Calculated properties

formula	measured	method	remark	ω_max(Γ) [cm⁻¹]
spinel mercury chromium sulfide	-	optB86b-vdW	without LO-TO splitting	371
zero-dimensional perovskite tetracesium lead hexabromide	Cs4PbBr6 (R-3c): highest zone-centre phonon = 126 cm⁻¹ (film, Raman spectroscopy)	optB86b-vdW	without LO-TO splitting	122